formula & symmetry & case & theory & remark & result & experimental value \\
\hline
CoMoSi$_4$ & R$\bar{3}$m, rhombohedral & - & DFT-PBEsol & - & theoretical band gap E$_g$ 0.00 eV & - \\
I$_6$KPb$_2$Tl & P4/mmm, tetragonal & - & DFT-PBEsol & - & lowest q = 0 optical phonon frequency ν$_{opt}$ (minus sign if imaginary) -50.27 cm⁻¹ & - \\
Rb2MnTe2 & Ibam & at 8 GPa & DFT-PBEsol & - & maximum first-shell Te–neighbour separation r$_{max}$ 2.617 Å; change in cell volume -21.73 % & - \\
zinc-blende CdSe & F-43m & - & DFT-r2SCAN & - & Poisson's ratio ν$_H$ in the Hill approximation 0.365; longitudinal wave velocity of the polycrystalline aggregate 3.624 km/s; polycrystalline shear wave velocity 1.669 km/s; θ$_D$ from elastic constants 182.7 K & CdSe (P63mc): Poisson's ratio = 0.37, longitudinal speed of sound = 3.63 km/s, transverse speed of sound = 1.54 km/s (single crystal, 300 K, piezoelectrically active shear mode), Debye temperature = 181 K \\
Al$_2$O$_5$Zn$_2$ & P6$_3$/mmc, hexagonal & under 8 GPa pressure & DFT-PBEsol & - & cell parameter a 3.045 Å; unit-cell edge length c 22.04 Å; D$_{calc}$ 4.969 g/cm³; average distance from each atom to its closest neighbor 1.889 Å; shortest bond length from O to its first coordination sphere 1.758 Å; maximum first-shell O–neighbour separation r$_{max}$ 1.978 Å & - \\
A-site-ordered BaMn$_2$O$_6$Y & C2/m, monoclinic & - & PBE+U & - & volume per atom 12.1 Å^3/atom & BaMn2O6Y (P2): volume = 11.58 Å³/atom (diffraction) \\
Ca$_2$LiO$_6$Re & Fm$\bar{3}$m, cubic & - & MACE-MPA-0 (machine-learned potential) & - & volume per atom 11.6 Å^3/atom & - \\
Ga2AsBi & P-4m2 & - & DFT-PBEsol & - & volume per atom 27.0 Å^3/atom & - \\
FeW & Cmmm, orthorhombic & under uniaxial strain of +2% in the [001] direction & DFT-PBE & - & DOS near E$_F$ (about ±0.4 eV) 0.769 states/eV per atom; largest atomic spin magnetic moment 2.008 μ_B & - \\
PtS$_4$Sn & - & 2D sheet, isotropic in-plane strain of +2.4% & SevenNet-l3i5+D3(BJ) (machine-learned potential) & - & elastic strain energy 10.59 meV atom⁻¹; average in-plane stress (tensile positive) 1.827 N/m & - \\
C$_3$Mo$_2$Nb$_3$Zr & P3m1, trigonal & - & DFT-PBEsol & - & DOS near E$_F$ (about ±0.2 eV) 0.501 states/eV per atom & - \\
HfSi$_4$TaTi$_2$ & Pmmm, orthorhombic & - & DFT-PBEsol & - & DOS near E$_F$ (about ±0.2 eV) 0.574 states/eV per atom & - \\
TeZn & - & biaxially strained by +1.2% in the (001) plane & DFT-PBE & - & m$_e$* 0.07 m_0 & unstrained TeZn (cubic (Td), F-43m): electron mass = 0.12 m_e (single crystal) \\
ordered Sc$_{0.5}$In$_{0.5}$N & R$\bar{3}$m, rhombohedral & - & DFT-PBE & without LO-TO splitting & highest-frequency Γ mode without LO–TO splitting 565 cm⁻¹ & - \\
ordered Sn$_{0.25}$Si$_{0.25}$Ge$_{0.5}$ & P3m1, trigonal & biaxially strained by +2% in the (0001) plane, cell otherwise fixed & rSCAN & - & DOS near E$_F$ (about ±0.2 eV) 0.048 states/eV per atom & - \\
Ti3V2N5 & R-3m & - & PET-OMAD-S (machine-learned potential) & - & compression modulus 273 GPa & - \\
B$_2$GaN$_3$ & Imm2, orthorhombic & biaxially strained by -1.6% in the (001) plane & rSCAN & - & theoretical band gap E$_g$ 3.17 eV & - \\
HNSr$_2$ & R$\bar{3}$m, rhombohedral & - & PBE+D4 & - & formation enthalpy -0.71 eV atom⁻¹ & - \\
O$_5$Ta$_2$ & Pbam, orthorhombic & - & WC & - & volume per atom 17.0 Å^3/atom & O5Ta2 (Pmmm): volume = 12.73 Å³/atom (diffraction) \\
Zn2Sc2O5 & P63/mmc & - & DFT-PBE & - & D$_{calc}$ 4.391 g/cm³; average distance from each atom to its closest neighbor 2.014 Å; cell parameter a 3.370 Å; unit-cell edge length c 23.13 Å; avg. 1NN shell distance (Sc site) 2.115 Å & - \\
C$_2$SiTi & P3m1, trigonal & - & DFT-PBEsol & - & directionally averaged hole effective mass (harmonic mean) 0.330 m_0 & - \\
BiBrO & Pnma, orthorhombic & - & rVV10 & - & m$_e$* 0.59 m_0 & - \\
Ag$_2$O$_3$Te & C2/m, monoclinic & - & HSE06@PBE & - & theoretical band gap E$_g$ 2.45 eV & - \\
HO$_2$Tl & Pa$\bar{3}$, cubic & - & PET-OMat-S+D3(BJ) (machine-learned potential) & - & compression modulus 121 GPa & - \\
GeSe$_8$Si$_2$Sn & Pmmm, orthorhombic & - & DFT-PBEsol & - & theoretical band gap E$_g$ 0.00 eV & - \\
Mg3Ga2O5Cl2 & I4/mmm & - & DFT (LDA) & - & volume per atom 12.7 Å^3/atom & - \\
ordered Sc$_{0.5}$Al$_{0.5}$N & R$\bar{3}$m, rhombohedral & - & DFT-HSE06 & - & theoretical minimum direct energy gap 3.932 eV & - \\
CO$_6$Si$_2$ & C2, monoclinic & - & mBJ & - & theoretical minimum direct energy gap 8.877 eV & - \\
As$_3$B$_7$InP$_5$ & Cm, monoclinic & - & PET-OMAD-S (machine-learned potential) & - & volume per atom 13.7 Å^3/atom & - \\
O$_6$Pb$_2$SbSc & Imm2, orthorhombic & biaxially strained by -2.4% in the (100) plane & GLLB-SC & - & theoretical minimum direct energy gap 4.829 eV & - \\
As$_2$SrV$_2$ & P$\bar{3}$m1, trigonal & at the lattice parameters of SrMn$_2$As$_2$ & DFT-PBEsol & - & theoretical band gap E$_g$ 0.00 eV & - \\
ordered Ba₀.₅Ca₀.₅TiO₃ & P4mm & -1% biaxial strain in the (001) plane & rigid-ion Morse (force field) & doubtful: it relaxed to a cell whose proportions differ from the given one's by over 8% & volume per atom 12.0 Å^3/atom & - \\